* SrLaTe$_2$ in #164, wavelength: 633, thickness: 10: r²SCAN, from the optical spectrum plasma frequency of the conduction electrons 2.55 eV
* hexagonal YFO in #194: DFT (r2SCAN) G 71 GPa, elastic modulus 186 GPa
* Li$_3$Pd$_2$H$_4$ in #139: DFT (r2SCAN) total magnetic moment per atom 0.00 μB per atom
* FeCoSi in #62, double counting: fixed, bands: pbesol, kelvin: 600: PBEsol+DMFT at 600 K with a fixed double counting smaller of the magnetic-ion shares of the valence and conduction band edge states in DMFT, taken as 0 when no gap exists or a wide band sets it 0.00 %
* LiH$_3$As$_2$O$_7$ in #2: hybrid DFT (HSE06) calculated smallest direct gap 5.72 eV
* NaAlPH in #156: DFT (r2SCAN) bulk modulus B 41 GPa
* LaFeSi in #129: DFT (PBEsol) G 39 GPa, elastic modulus 98 GPa
* divanadium trioxide in #73: r²SCAN+U V/N 10.4 Å3/atom; vs expt.: V2O3 (R-3c): volume = 9.88 Å³/atom (diffraction)
* vanadium(II) oxide in #59: hybrid DFT (HSE06) largest site-resolved magnetic moment 2.16 μ_B, J$_s$ 0.00 T, energetic preference for ferromagnetism over the lowest-lying alternative ordering -358 meV per magnetic atom
* ZrTi4N in C2/c: DFT (r2SCAN) G 67 GPa, elastic modulus 173 GPa
* BaSiTe$_3$ in #2: r²SCAN+rVV10 total magnetic moment per atom 0.00 μB per atom
* Ag2MgSnSe4 in P-42m: the RPA on formation and cohesion (on r²SCAN's orbitals) (remark: from white Sn) RPA energy of formation ΔE$_f$ -0.58 eV per atom
* delafossite silver gallate in #166: hybrid DFT (HSE06) calculated smallest direct gap 3.47 eV; vs expt.: AgGaO2 (Pna21): band gap = 2.2 eV (powder)
* Sc$_3$Fe$_7$B$_2$ (01-18) in #166: DFT (r2SCAN) work function 3.89 eV
* La3Ge2Si2 in C2/m, compare: mixture: DFT (PBEsol) electronic band gap from the PBE functional revised for solids (PBEsol) 0.00 eV
* TlAgO$_2$ in #166: DFT (r2SCAN) E$_{rel}$ (chalcopyrite) 156 meV atom⁻¹